First-principles data

Mn2Rh5Cu (space group I4/mmm), pressure: 8 GPa | DFT (PBEsol) (remark: not the ground state) | lattice constant a: 5.258 angstrom | c lattice constant: 7.280 angstrom | crystal density: 11.35 g cm⁻³ | mean NN distance: 2.601 angstrom | minimum distance from Cu to its nearest neighbors: 2.601 angstrom | longest Cu–neighbour distance in the first coordination sphere: 2.629 angstrom
LaMnO3 (space group Pnma) | r2SCAN meta-GGA | lattice constant a: 5.545 angstrom | b: 7.823 angstrom | c lattice constant: 5.544 angstrom | crystal density: 6.680 g cm⁻³ | mean NN distance: 2.075 angstrom [experiment: a = 5.747 Å (295 K, neutron powder diffraction, on the paper's own axes), density = 6.89 g/cm³ (pseudocubic distorted perovskite, calculated from crystal structure)]
SnBr2I2 (space group C2/c), pressure: 0.5 GPa | r2SCAN+D3(BJ) | lattice constant a: 13.18 angstrom | b: 5.868 angstrom | c lattice constant: 11.24 angstrom | crystal density: 4.532 g cm⁻³ | mean NN distance: 2.550 angstrom | minimum distance from Sn to its nearest neighbors: 2.474 angstrom [experiment: SnBr2I2 (phase not stated) at ambient pressure: density = 3.631 g/cm³ (288 K)]
Mn3Fe2Co2 (space group Fmmm), pressure: 3 GPa | r2SCAN meta-GGA | lattice constant a: 2.956 angstrom | b: 4.155 angstrom | c lattice constant: 28.53 angstrom | crystal density: 7.474 g cm⁻³ | mean NN distance: 2.446 angstrom | minimum distance from Fe to its nearest neighbors: 2.399 angstrom